DFT results

According to DFT (PBEsol), a neutral Fe vacancy defect (Vac(Fe)) (site 3 of 3) in Fe₄ZrHf (P6̄m2) (simulation box of 36 atoms) has a density of states within about 0.4 eV of the Fermi level of 0.992 states/eV per atom, a spin polarisation near the Fermi level of -10.44 %, a net spin moment of the cell of 31.93 μB and a largest spin moment on one atom of 1.956 μB. According to r2SCAN+rVV10, S incorporated on the N sublattice (S(N)) in ReNCl₄ (I4) (site fraction 1/4) has a net spin moment of the cell of 1 μB and a largest spin moment on one atom of 0.529 μB. According to RPBE, the (001) pyrite-type PtP₂ surface (Pa3̄) (8.5 Å thin film) (remark: doubtful: it includes the strain energy of another functional's geometry) has a surface energy of 1.3 J/m². At the DFT (PBE) level, LuSc3S4 (Pm-3m) shows a formation energy of -1.9 eV per atom. At the DFT (PBE) level, I incorporated on the Te sublattice (I(Te)) (site 2 of 3) in a sheet of Bi₂Sb₂Se₃Te₃ (site fraction 1/6) (remark: doubtful) shows a work function of 4.5 eV. According to DFT (PBEsol), the (110) surface of Fe3MnPtNi (P4mm) (7.2 Å film) (remark: doubtful) has a magnetic moment of 1.5 μB per atom. At the DFT (LDA) level, the (001) MgO surface (Fm3̄m) (17.0 Å thin film) shows a surface energy of 1.2 J/m². In experiments on it, the surface energy is 1.2 J/m² ((001) face, extrapolated to 0 K, cleavage or contact angle). According to PBE+D3(BJ), ReSTe (R3m) has a volume of 20 Å³ per atom. Measurements on ReSTe (F-43m) find a volume of 21.19 Å³/atom (diffraction). At the LDA (VWN) level, a 2D form of 2H-WSSe (P6₃mc) (2 monolayers) shows an electron effective mass of 0.60 electron masses. According to WC, the (112̄0) PbBaH₆ surface (R3̄m) (7.2 Å thin film) has an electron affinity of 4.2 eV. According to DFT (LDA), BiSbSTe₂ (Cm) has a calculated band gap of 0.2 eV. According to DFT (PBE), the (010) AlGaAs₂ surface (Cm) (6.0 Å thin film) has an electron affinity of 4.8 eV.